Ge$_{4}$P$_{5}$N$_{3}$ [R3] was studied in HSE, where its calculated band gap equals 0.00 eV. Within GAM, CrAl$_{4}$ [Im$\bar{3}$m] (remark: doubtful: the gap is so narrow that the bands may be crossed or inverted) is found to have a calculated band gap of 0.14 eV. In experiments on unstrained Ca3N2 (α, anti-bixbyite, Ia-3), the band gap is 1.55 eV. Ca$_{3}$N$_{2}$ [P$\bar{3}$m1] (+2.4% (10$\bar{1}$0) biaxial strain, out-of-plane dimension fixed) was studied in TPSSh, where its calculated band gap equals 2.08 eV. Within GGA-PBEsol, PbCdSnS$_{3}$ [P3m1] is found to have a calculated band gap of 0.34 eV. BaSrAgBi [F$\bar{4}$3m] was studied in WC (remark: doubtful: the gap is so narrow that the bands may be crossed or inverted), where its calculated band gap equals 0.08 eV. Within HSE06+D3(BJ), UNI [P4/nmm] (remark: doubtful) is found to have a calculated band gap of 0.80 eV. In experiments on SrAl2O4 (P21) at ambient pressure, the optical gap is 6.5 eV (onset of fundamental absorption in VUV spectra). Within DD-r2SCANH, SrAl2O4 [Pnma] (at 5 GPa) is found to have a calculated band gap of 7.84 eV. Within HSE06+D3, LaHBrI [R3m] (at 0.5 GPa) is found to have a calculated band gap of 4.37 eV. NaLaTe2 [R-3m] was studied in HSE, where its calculated band gap equals 2.09 eV. Within vdW-DF-C09, LiBa2TiO6 [Fm-3m] (on the lattice of LiBa2RuO6) is found to have a calculated band gap of 0.00 eV. Within M06-SX, Ga$_{5}$Al$_{3}$Sb$_{7}$As [Pm] is found to have a calculated band gap of 1.15 eV. Within optPBE-vdW, TaW [Fd$\bar{3}$m] is found to have a calculated band gap of 0.00 eV. In the lab, CdSnO3 (Pnma) shows an optical gap of 3.0 eV (at an unstated temperature). CdSnO$_{3}$ [C2/m] was studied in DFT-LDA, where its calculated band gap equals 0.67 eV. Within r2SCAN+SOC, In$_{5}$N$_{3}$P$_{2}$ [R3m] is found to have a calculated band gap of 0.00 eV. Within HSE, Rh$_{3}$Sn [I4/mmm] (biaxial ε$_{∥}$ = -3%, (100) plane) is found to have a calculated band gap of 0.00 eV. Within HSE, MgPd5 [Cmmm] (at 4.5 GPa) is found to have a calculated band gap of 0.00 eV. Experiment gives ZrO2 (P21/c) at ambient pressure a band gap of 5.5 eV. rutile-type ZrO$_{2}$ (at 8 GPa) was studied in HSEsol, where its calculated band gap equals 5.34 eV. LaO$_{2}$ [C2/m] was studied in MGGAC, where its calculated band gap equals 4.16 eV. Rb$_{4}$HClBr$_{2}$ [P2/m] was studied in GGA-PBEsol, where its calculated band gap equals 3.50 eV. Within r²SCAN, MgZnSn$_{2}$P$_{3}$Sb [P1] is found to have a calculated band gap of 0.87 eV. Experimentally, PbHfO3 (perovskite, Pbam) has a band gap of 3.4 eV (optical measurement). Within LAK, PbHfO$_{3}$ [R3m] is found to have a calculated band gap of 3.68 eV. SnGe$_{6}$Si [P3m1] (at 0.5 GPa) was studied in r²SCAN, where its calculated band gap equals 0.00 eV. Within HSE, AlBiTe$_{2}$ [C2/c] is found to have a calculated band gap of 0.00 eV. CdZnO2 [C222] was studied in HSE, where its calculated band gap equals 1.46 eV.